Calculated properties

compound	space group	case	theory	remark	result	lab value
Ni2GeSi(010) surface	Pmc21, no. 26	16.9 Å slab	GGA-PBEsol	-	DOS near EF (about ±0.2 eV) 0.423 states/eV per atom	-
InZr2N3	Immm, no. 71	-	GGA-PBEsol	-	DOS near EF (about ±0.4 eV) 0.330 states/eV per atom	-
Au3PS3	R3c, no. 161	-	PET-MAD-S 1.6 (machine-learned potential)	-	formation enthalpy -0.09 eV atom⁻¹	-
IrZr2(101) surface	I4/mcm, no. 140	8.5 Å slab	r²SCAN	-	E_surf 1.85 J/m2	-
GaAl3O6	Cm	neutral O vacancy (site 1 of 6), 30-atom cell, from the pure elements	PBE+D3(BJ)	doubtful: it includes the strain energy of another functional's geometry	E_f 6.57 eV	-
PdRuSi4(11-20) surface	R-3m, no. 166	6.1 Å slab	GGA-PBEsol	-	DOS near EF (about ±0.2 eV) 0.443 states/eV per atom	-
Ta2CrSi6	C222	(001) surface, 6.5 Å film	r2SCAN+rVV10	doubtful	DOS near EF (about ±0.2 eV) 0.838 states/eV per atom	-
CdZnSSe	P3m1	(11-20) surface, 4.1 Å film	GGA-PBE	-	ionization potential 6.11 eV	-
Al2CuIr(110) surface	Cmme, no. 67	4.3 Å slab	rev-vdW-DF2	-	DOS near EF (about ±0.2 eV) 0.585 states/eV per atom	-
zincblende InSb(110) surface	-	6.9 Å slab	optB88-vdW	-	ionization potential 4.61 eV	ionisation energy 4.77 eV (single crystal, (110) face, 300 K, p-type, 5e14 cm-3, photoelectric emission)
Sn2BrI3	P3m1, no. 156	neutral antisite I on the Br sublattice, 24-atom supercell, elemental reference states	DFT-LDA	-	E_f 0.31 eV	-
AgAu2	Immm, no. 71	neutral Ag self-interstitial, simulation box of 27 atoms	GGA-PBE	-	DOS near EF (about ±0.4 eV) 0.276 states/eV per atom	-
Bi3SbSe3Te3	Pm, no. 6	sheet, layer count 1	PET-MAD-S 1.6+D3(BJ) (machine-learned potential)	-	cleaving energy 0.34 J/m2	-
ordered inverse spinel TiZn2O4	-	neutral Ti vacancy defect, simulation box of 28 atoms	r²SCAN	-	calculated largest spacing between adjacent energy levels near the Fermi level 1.904 eV; calculated ε(lowest unoccupied) − ε(highest occupied) 0.000 eV	undoped TiZn2O4 (cubic inverse spinel, Fd-3m): optical gap 3.44 eV (direct Tauc plot, phase assigned within multiphase powder, diffuse reflectance Tauc plot)
NiTiGe(001) surface	Pnma, no. 62	7.1 Å slab	SevenNet-l3i5 (machine-learned potential)	-	E_surf 1.86 J/m2	-
Ta5Ge3	Fmmm	-	GGA-PBEsol	-	DOS near EF (about ±0.4 eV) 0.380 states/eV per atom	-
Pb2SnSi3Ge6(10-10) surface	P31m, no. 157	6.2 Å slab	DFT-LDA	-	vacuum work function 4.17 eV	-
FeNi3(100) surface	Pmmn, no. 59	4.1 Å slab	GGA-PBE	-	DOS near EF (about ±0.2 eV) 1.293 states/eV per atom; spin polarisation near the Fermi level -69.10 %; largest atomic spin magnetic moment 2.968 μ_B	-
ThCr2Si2-type Fe2BaAs2(100) surface	-	9.8 Å slab	r2SCAN+rVV10	doubtful	vacuum work function 3.79 eV	Fe2BaAs2 (122-type iron arsenide, I4/mmm): work function 1.8 eV ((001) face, photoemission spectroscopy)
ferroelectric NbLiO3	R3c, no. 161	neutral antisite Li on the Nb sublattice, simulation box of 40 atoms	GGA-PBE	-	mean outward NN displacement Δr around the defect 0.135 Å; largest atomic shift in the host crystal 0.216 Å	-
WTa(010) surface	Cmmm, no. 65	13.8 Å slab	AM05	-	DOS near EF (about ±0.2 eV) 0.859 states/eV per atom	-
LuZrPt3Au	Cm	-	GGA-PBEsol	doubtful: it includes the strain energy of another functional's geometry	formation enthalpy -0.94 eV atom⁻¹	-
BiSnSbTe4	R3m, no. 160	-	revTPSS	doubtful: the gap is so narrow that the bands may be inverted	effective mass of electrons 0.11 m_e	-
Al4Ni(110) surface	I4/m, no. 87	17.3 Å slab	GGA-PBE	-	vacuum work function 4.30 eV	-
Ti3Nb3Al2C4	P3m1	-	PET-OMAD-S (machine-learned potential)	-	C44 126.0 GPa; ν_VRH 0.220	-
Ga2NAs	R3m	(11-20) surface, 7.2 Å film	PBE+D3(BJ)	doubtful: it includes the strain energy of another functional's geometry	E_surf 0.42 J/m2	-
fluorite-type CoSi2	Fm-3m	(111) surface, 9.2 Å film	GGA-PBEsol	-	vacuum work function 5.24 eV	CoSi2 (Fm-3m): work function 4.77 eV (photoemission in ultrahigh vacuum)
Y2GaAlN4	Cm	(010) surface, 3.5 Å film	HSE06@PBE	-	ionization potential 4.51 eV	-
KCs3Cl2I2	I4/mmm, no. 139	-	PET-OMAD-S (machine-learned potential)	doubtful: the cell and its end members may not have kept one structure	alloy formation enthalpy from the P4/mmm parent compounds K2ClI and Cs2ClI 16.65 meV atom⁻¹	-
CoTa2(101) surface	I4/mcm, no. 140	9.5 Å slab	GGA-PBEsol	-	E_surf 3.09 J/m2	-
Ge3N4	I-43d, no. 220	Al substituting for Ge, site fraction 1/12	GGA-PBEsol	-	net μ_spin per cell 1 μ_B; largest atomic spin magnetic moment 0.062 μ_B	-
VMoS4	P-6m2, no. 187	Sb substituting for S (next to 3 Mo), site fraction 1/16	MACE-MPA-0 (machine-learned potential)	doubtful: it includes the strain energy of another functional's geometry	substitution energy E_sub 1.77 eV	-